DFT results

| compound | symmetry | system | measured | theory | remark | result |
|---|---|---|---|---|---|---|
| ordered WSi0.5Ge0.5 | P2/m | lattice fixed to that of Ti2SiGe | - | LDA+SOC | doubtful: a control may not isolate what it is meant to, or may not be quite as described | density of states N(E) averaged over approximately EF ± 0.2 eV 0.856 states/eV per atom; Fermi-surface average of vF 4.007 10⁵ m/s |
| ordered Mg0.5Zn0.5O | P-6m2 | (10-10)-plane biaxial strain: +2% | Mg0.5Zn0.5O (alloy, P63mc): band gap 4.5 eV (film) | DD-RSH-CAM | - | calculated band gap 4.54 eV |
| FrPbF3 | R3c | - | - | PBEsol | - | formation energy per atom -2.46 eV/atom |
| NaSbSe2 | R-3m | +1.5% biaxial strain in the (11-20) plane | - | PET-OMat-S (machine-learned potential) | without LO-TO splitting | ω_max(Γ) 179 1/cm |
| CsPb2F5 | I4/mmm | - | - | PBEsol | - | electron band mass 0.42 m0 |
| HfTa3C4 | Cmmm | - | - | PBEsol | - | density of states N(E) averaged over approximately EF ± 0.2 eV 0.297 states/eV per atom; isotropic shear modulus μ (Hill approximation) 225.1 GPa; VRH-averaged elastic modulus E 547.4 GPa; Poisson's ratio from the Hill-averaged bulk and shear moduli 0.216; polycrystalline longitudinal elastic wave velocity vl 6.604 km s⁻¹; transverse acoustic velocity vT in polycrystalline form 3.976 km s⁻¹ |
| B3N2P | C222 | - | - | HSEsol | - | calculated minimum direct band gap 2.312 eV |
| In5GaNP4As | R3 | - | - | HSE06 | - | volume 23.2 Å³ per atom |
| Be2C3 | Pnnm | - | - | r2SCAN | without LO-TO splitting | ω_max(Γ) 1880 1/cm |
| CdGaSbS | R3m | - | - | HSE06 | - | calculated band gap 0.89 eV |
| RbK2ScCl6 | R-3 | - | - | r2SCAN+D3(BJ) | - | volume 31.3 Å³ per atom |
| ZnFeSb | P4/nmm | - | - | r2SCAN | doubtful: a missing or small moment may come from starting with too little spin, or none | formation energy per atom 0.19 eV/atom |
| hexagonal LiZnSb | P63mc | - | - | WC | - | formation energy per atom -0.38 eV/atom |
| Cu3AuAg8 | C2/m | - | - | r2SCAN | - | mass density 10.87 g/cc; mean distance to the closest neighbouring atom 2.772 Å; unit cell dimension a 9.366 Å; b-axis length 8.490 Å; unit cell dimension c 4.884 Å; lattice angle β of the conventional cell 100.2 deg |
| BeTe | F-43m | +1.5% uniaxial deformation along [001] | - | PBEsol | - | volume 22.2 Å³ per atom |
| OsRuFe2P8 | C2/m | +2% uniaxial deformation along [001] | - | r2SCAN0 | - | calculated minimum direct band gap 2.443 eV |